Computed values

We ran WC on NbMoN₂ (space group P3̄m1, No. 164) and found that its density of states N(E) averaged over approximately EF ± 0.2 eV is 0.388 states/eV per atom.

We ran rev-vdW-DF2 on CdI2-type PtSe₂ (ε_biax = -3% in the (0001) plane) and found that its density of states N(E) averaged over approximately EF ± 0.2 eV is 0.144 states/eV per atom, its strain energy is 19.66 meV per atom and its mean biaxial stress (tension positive) is -4.675 GPa.

We ran DFT-PBE on TlIn₃SbBi₃ (space group Amm2, No. 38) ((001) biaxial strain, ε∥ = +3%, ε⊥ = 0) and found that its density of states N(E) averaged over approximately EF ± 0.2 eV is 0.389 states/eV per atom, its strain energy is 13.87 meV per atom and its mean biaxial stress (tension positive) is 2.175 GPa.

We ran PW91 on Ag₂Cu₃NiSn₂ (space group Amm2, No. 38) and found that its density of states N(E) averaged over approximately EF ± 0.2 eV is 0.393 states/eV per atom.

When Ta₂MoVC₄ (space group C2/m, No. 12) (ε_biax = +2% in the (001) plane) is calculated with DFT-PBEsol, the density of states N(E) averaged over approximately EF ± 0.2 eV is 0.415 states/eV per atom, the strain energy is 16.08 meV per atom and the mean biaxial stress (tension positive) is 12.79 GPa.

We ran DFT-PBE on TiTa₂NbC₄ (space group Cm, No. 8) ((010) biaxial strain, ε∥ = +3%, ε⊥ = 0) and found that its density of states N(E) averaged over approximately EF ± 0.2 eV is 0.335 states/eV per atom, its strain energy is 42.61 meV per atom and its mean biaxial stress (tension positive) is 19.22 GPa.

We ran DFT-PBEsol on IrRuGeSi (space group Pmn21) and found that its density of states N(E) averaged over approximately EF ± 0.2 eV is 0.313 states/eV per atom.

When LaPt₅ (space group P6/mmm, No. 191) (uniaxial [11̄00] strain of +1.6%, laterally clamped) is calculated with DFT (LDA) (remark: doubtful), the density of states N(E) averaged over approximately EF ± 0.2 eV is 0.750 states/eV per atom.

We ran MS2 on VZr₂TaSi₄ (space group Pmm2, No. 25) and found that its density of states N(E) averaged over approximately EF ± 0.2 eV is 0.607 states/eV per atom.

We ran optB88-vdW on fcc Ir (space group Fm-3m) and found that its density of states N(E) averaged over approximately EF ± 0.2 eV is 0.987 states/eV per atom, its mean magnitude of the group velocity on the Fermi surface is 7.525 10⁵ m/s, its Drude ħω_p (rms average over x, y and z) is 10.46 eV and its ρ0λ averaged over transport directions is 3.708 10⁻¹⁶ Ω m². In the lab, Ir (Fm-3m) shows a product of resistivity and mean free path of 3.8 10⁻¹⁶ Ω m² (film, 295 K, by Fuchs' model, Fuchs-Sondheimer fit of resistivity against thickness).

When MgPbAs₂ (space group P3m1, No. 156) is calculated with SCAN, the density of states N(E) averaged over approximately EF ± 0.2 eV is 0.092 states/eV per atom.

We ran DFT (r2SCAN) on Pd₂InSb (space group Pmma, No. 51) (ε_biax = +2% in the (010) plane) and found that its density of states N(E) averaged over approximately EF ± 0.2 eV is 0.466 states/eV per atom.